First-principles data

crystal & space group & method & result & measured \\
\hline
Na2CO3 & C2/c, #15 & r2SCAN & ion-clamped dielectric constant 2.01; lowest optical phonon frequency 3 cm^-1; frequency of the highest optical mode at the Γ point (LO–TO splitting included) 1555 cm^-1; 1/ε∞ − 1/ε_0 0.296 & - \\
ordered Ga0.5Al0.5Sb & P-4m2, #115 & HSE06 & ion-clamped dielectric constant 11.80; lowest zone-center optical phonon frequency 66 cm^-1; frequency of the highest optical mode at the Γ point (LO–TO splitting included) 341 cm^-1 & - \\
Pb2MgF6 & Aea2, #41 & r2SCAN & ion-clamped dielectric constant 3.09; lowest zone-center optical phonon frequency -40 cm^-1; frequency of the highest optical mode at the Γ point (LO–TO splitting included) 542 cm^-1 & - \\
orthorhombic LuAlO3 & - & r2SCAN & ion-clamped dielectric constant 3.82 & - \\
IrSbAs & P2_1/c, #14 & r2SCAN & ion-clamped dielectric constant 18.97; lowest optical phonon frequency 91 cm^-1; frequency of the highest optical mode at the Γ point (LO–TO splitting included) 291 cm^-1; maximum refractive index n over all polarization directions 4.55; average Born effective charge of Ir -5.47 e & - \\
alpha-BiB3O6 & C2 & HSE06 & ion-clamped dielectric constant 3.08; lowest zone-center optical phonon frequency 124 cm^-1; frequency of the highest optical mode at the Γ point (LO–TO splitting included) 1553 cm^-1 & electronic permittivity = 2.9 (monoclinic, single crystal, along b, 300 K, polarized IR reflectivity) \\
RbScO2 & P6_3/mmc, #194 & r2SCAN & ion-clamped dielectric constant 3.76; lowest zone-center optical phonon frequency 70 cm^-1; frequency of the highest optical mode at the Γ point (LO–TO splitting included) 601 cm^-1 & - \\
KAlTe2 & C2/c, #15 & r2SCAN & ion-clamped dielectric constant 4.94 & - \\
β-Li2ZrCl6 & C2/m, #12 & r2SCAN & ion-clamped dielectric constant 3.15 & - \\
TlAsTe2 & R-3m, #166 & r2SCAN & ion-clamped dielectric constant 33.97 & - \\
RbBiO2 & C2/c, #15 & r2SCAN & ion-clamped dielectric constant 3.70; lowest optical phonon frequency 59 cm^-1; frequency of the highest optical mode at the Γ point (LO–TO splitting included) 592 cm^-1 & - \\
Cd(SeCN)2 & C2/m & r2SCAN & ion-clamped dielectric constant 3.55; lowest zone-center optical phonon frequency 54 cm^-1; frequency of the highest optical mode at the Γ point (LO–TO splitting included) 2209 cm^-1 & - \\
Ca(SCN)2 & P4_2/nmc, #137 & r2SCAN & ion-clamped dielectric constant 3.38 & - \\
LiCN2H & R3, #146 & r2SCAN & ion-clamped dielectric constant 2.94; lowest zone-center optical phonon frequency 123 cm^-1; frequency of the highest optical mode at the Γ point (LO–TO splitting included) 3441 cm^-1 & - \\
RaCaPb2F8 & I-4m2 & r2SCAN & ion-clamped dielectric constant 2.73; lowest optical phonon frequency 56 cm^-1; maximum vibrational wavenumber 361 cm^-1 & - \\
CuBO2 delafossite & - & HSE06 & ion-clamped dielectric constant 6.53; lowest zone-center optical phonon frequency -319 cm^-1; frequency of the highest optical mode at the Γ point (LO–TO splitting included) 1129 cm^-1 & - \\
CsTlO2 & R-3m & r2SCAN & ion-clamped dielectric constant 5.11; lowest zone-center optical phonon frequency 52 cm^-1; frequency of the highest optical mode at the Γ point (LO–TO splitting included) 412 cm^-1; mean polar phonon frequency 172 cm^-1 & - \\
K3SiF7 & P4/mbm & r2SCAN & ion-clamped dielectric constant 1.95 & - \\
Ba3HBr5 & Amm2 & r2SCAN & ion-clamped dielectric constant 3.61 & - \\
K2SnO3 & Pnma & r2SCAN & ion-clamped dielectric constant 2.94; lowest zone-center optical phonon frequency 57 cm^-1; frequency of the highest optical mode at the Γ point (LO–TO splitting included) 712 cm^-1 & - \\
LiBeP & P63/mmc & HSE06 & ion-clamped dielectric constant 8.44; lowest zone-center optical phonon frequency 115 cm^-1; frequency of the highest optical mode at the Γ point (LO–TO splitting included) 758 cm^-1 & - \\
RbBF4 & I4_1/amd, #141 & r2SCAN & ion-clamped dielectric constant 1.86; lowest zone-center optical phonon frequency 3 cm^-1; frequency of the highest optical mode at the Γ point (LO–TO splitting included) 1153 cm^-1 & - \\
Rb2CdSiTe4 & I-42m, #121 & r2SCAN & ion-clamped dielectric constant 5.91 & - \\
K6PdTe2 & P-6 & r2SCAN & ion-clamped dielectric constant 4.88 & - \\
ordered Na0.5Li0.5SbTe2 & R-3m, #166 & r2SCAN & ion-clamped dielectric constant 15.26; lowest zone-center optical phonon frequency 26 cm^-1; frequency of the highest optical mode at the Γ point (LO–TO splitting included) 257 cm^-1; mean polar phonon frequency 44 cm^-1 & - \\
cubic perovskite KMgF3 & - & HSE06 & ion-clamped dielectric constant 1.98; lowest zone-center optical phonon frequency 149 cm^-1; frequency of the highest optical mode at the Γ point (LO–TO splitting included) 545 cm^-1 & electronic permittivity = 1.85 (single crystal, infrared reflectivity at room temperature) \\
Ag2IF·H2O & P21 & r2SCAN & ion-clamped dielectric constant 4.56 & - \\
Nd2UO6 & Immm, #71 & r2SCAN & ion-clamped dielectric constant 5.59; lowest zone-center optical phonon frequency 95 cm^-1; frequency of the highest optical mode at the Γ point (LO–TO splitting included) 641 cm^-1; mean polar phonon frequency 200 cm^-1 & - \\
BN & Fm-3m, #225 & r2SCAN & ion-clamped dielectric constant 8.05; lowest zone-center optical phonon frequency -736 cm^-1; frequency of the highest optical mode at the Γ point (LO–TO splitting included) 940 cm^-1 & BN (phase not stated): electronic permittivity = 4.5 (optical dielectric constant) \\
SiOSe & Cmc2_1, #36 & r2SCAN & ion-clamped dielectric constant 3.89 & - \\
LiZr2N3 & C2/m, #12 & r2SCAN & ion-clamped dielectric constant 9.22; lowest zone-center optical phonon frequency 74 cm^-1; frequency of the highest optical mode at the Γ point (LO–TO splitting included) 665 cm^-1; mean polar phonon frequency 122 cm^-1 & - \\
CsTaO3 & Pm-3m & r2SCAN & ion-clamped dielectric constant 5.70; lowest optical phonon frequency -277 cm^-1; frequency of the highest optical mode at the Γ point (LO–TO splitting included) 613 cm^-1; maximum refractive index n over all polarization directions 2.39; largest principal Born effective charge of Ta 8.85 e & - \\